Simulation summary

[DFT (r2SCAN)] MgCu8Zn2 (space group Immm): average volume per atom = 12.8 Å^3/atom
[DFT (r2SCAN)] HfPdGe (space group P-62m): average volume per atom = 16.9 Å^3/atom
[DFT (r2SCAN)] K2CaCr2O8·2H2O (space group P-1): average volume per atom = 13.3 Å^3/atom
[DFT (r2SCAN)] KSbTeO6 (space group P312): average volume per atom = 15.8 Å^3/atom
[r2SCAN+U] CsCrPuO6 (space group Imma): average volume per atom = 15.4 Å^3/atom
[r2SCAN+rVV10] wurtzite indium antimonide (space group P6_3mc): average volume per atom = 34.7 Å^3/atom [measured: InSb (F-43m): volume = 33.98 Å³/atom (diffraction)]
[r2SCAN+rVV10] Y8GaP3Te4 (space group R-3m): average volume per atom = 26.2 Å^3/atom
[DFT (r2SCAN)] ScHf5 (space group P-62m): average volume per atom = 22.5 Å^3/atom
[DFT (r2SCAN)] Ce3PtIn11 (space group P4/mmm): average volume per atom = 25.1 Å^3/atom
[r2SCAN+rVV10] KSr2AcTe4 (space group P2/m): average volume per atom = 38.2 Å^3/atom
[r2SCAN+rVV10] Y2Ag3SnTe6 (space group C2/m): average volume per atom = 28.6 Å^3/atom
[r2SCAN+rVV10] C10H6O2N2F6 (space group P-1): average volume per atom = 9.6 Å^3/atom [measured: volume = 10.64 Å³/atom (294 K, diffraction)]
[r2SCAN+rVV10] Cs4PoS (space group P4/mmm): average volume per atom = 51.9 Å^3/atom
[DFT (r2SCAN)] ScTaAg (space group P4/nmm): average volume per atom = 19.3 Å^3/atom
[DFT (r2SCAN)] Ta2PtC (space group R-3m): average volume per atom = 14.2 Å^3/atom
[r2SCAN+rVV10] BaSc2Te4 (space group Pnma): average volume per atom = 31.9 Å^3/atom
[r2SCAN+rVV10] Ba3AsN (space group P63/mmc): average volume per atom = 29.8 Å^3/atom
[DFT (r2SCAN)] CsNaF3 (space group C2/m): average volume per atom = 19.4 Å^3/atom
[DFT (r2SCAN)] BaMgPt2Al (space group I-4m2): average volume per atom = 21.8 Å^3/atom
[r2SCAN+rVV10] HoInSnCl6 (space group P312): average volume per atom = 31.5 Å^3/atom
[DFT (r2SCAN)] Y3Sc2Cu3 (space group Immm): average volume per atom = 21.8 Å^3/atom
[r2SCAN+U+rVV10] MnH2P3O10·2H2O (space group P2/c): average volume per atom = 10.4 Å^3/atom
[DFT (r2SCAN)] Bi2TiO5 (space group Cmc2_1): average volume per atom = 15.5 Å^3/atom
[r2SCAN+U] V4O5F7 (space group P1): average volume per atom = 12.4 Å^3/atom